Calculated properties

Within r²SCAN+U, lithium cobalt oxide [Fd-3m, #227] is found to have a bulk elastic modulus of 176 GPa. In the lab, LiCoO2 (layered rhombohedral (O3), R-3m) shows a bulk modulus of 141 GPa (powder, 300 K, high-pressure synchrotron XRD).
TbAgIn [P6$_3$/mmc, #194] was studied in r²SCAN, where its bulk elastic modulus equals 70 GPa.